{"compound": "zinc-blende HfC", "method": "DFT (PBEsol)", "K0 [GPa]": 167, "measured": "HfC (Fm-3m): bulk modulus 241 GPa (298 K)"}
{"compound": "Cs2Sn2Cl3Br3", "space_group": "No. 99", "method": "PET-OMat-S (machine-learned potential)", "remark": "without LO-TO splitting", "highest phonon wavenumber at q = 0 (without LO–TO splitting) [cm^-1]": 197}
{"compound": "TaNb3N4", "space_group": "No. 25", "system": "at 1.5 GPa", "method": "DFT (PBE)", "effective mass of electrons [m_e]": 0.48}
{"compound": "2H-GaSb", "system": "-0.5% uniaxial strain along [11-20]", "method": "DFT (PBEsol)", "softest optical mode frequency at q = 0 (negative if unstable) [cm^-1]": 37.30}
{"compound": "Ag", "space_group": "Fm-3m", "method": "r2SCAN meta-GGA", "volume [Å³ per atom]": 17.3, "measured": "volume 16.87 Å³/atom (diffraction)"}
{"compound": "Ga6Sb5Bi", "space_group": "No. 115", "method": "DFT (PBE)", "Hill-averaged shear modulus GH [GPa]": 26.86, "Hill-averaged Young's modulus [GPa]": 66.74, "C11 [GPa]": 83.05, "C12 [GPa]": 15.87, "C13 [GPa]": 30.41, "C33 [GPa]": 68.76}
{"compound": "Ti3AlC2", "space_group": "No. 194", "system": "-0.75% biaxial strain in the (0001) plane", "method": "DFT (PBEsol)", "lattice strain perpendicular to the (0001) planes [%]": 0.360}
{"compound": "InGa3N4", "space_group": "No. 38", "system": "-1% biaxial strain in the (010) plane", "method": "GLLB-SC", "effective mass of electrons [m_e]": 0.13}
{"compound": "β-MgCl2", "space_group": "No. 164", "system": "+1.5% biaxial strain in the (0001) plane", "method": "r2SCAN+D3(BJ)", "calculated smallest direct gap [eV]": 6.189, "measured": "unstrained MgCl2 (R-3m): band gap 9.2 eV"}
{"compound": "GeSi4", "space_group": "No. 166", "system": "+1.5% uniaxial strain along [1-100]", "method": "Tersoff (force field)", "volume [Å³ per atom]": 20.7}
{"compound": "Hf2Au", "space_group": "No. 139", "system": "on the lattice of Hf2Cu", "method": "DFT (PBEsol)", "mean density of states in a window of roughly ±0.2 eV centred on EF [states/eV per atom]": 0.345, "Fermi-surface average of vF [10⁵ m/s]": 5.396, "Drude ħω_p (rms average over x, y and z) [eV]": 4.102, "ab-plane unscreened plasma frequency [eV]": 4.058, "c-axis Drude plasma frequency [eV]": 4.189, "orientation-averaged ρλ product [10⁻¹⁶ Ω m²]": 17.73}
{"compound": "CuInPI", "space_group": "I212121", "method": "DFT (PBE)", "largest I–ligand distance in the first coordination shell [angstrom]": 3.048}
{"compound": "BAlAs2", "space_group": "No. 115", "method": "DFT (PBEsol)", "K0 [GPa]": 96}
{"compound": "BiAsTa2O4S4", "system": "sheet", "method": "DFT (PBEsol)", "effective mass of electrons [m_e]": 0.53}
{"compound": "W2Ta", "space_group": "P-3m1", "method": "r2SCAN meta-GGA", "remark": "without LO-TO splitting", "highest phonon wavenumber at q = 0 (without LO–TO splitting) [cm^-1]": 192}
{"compound": "hcp Pt", "space_group": "P63/mmc", "method": "DFT (PBE)", "volume [Å³ per atom]": 15.7, "measured": "Pt (Fm-3m): volume 15.08 Å³/atom (diffraction)"}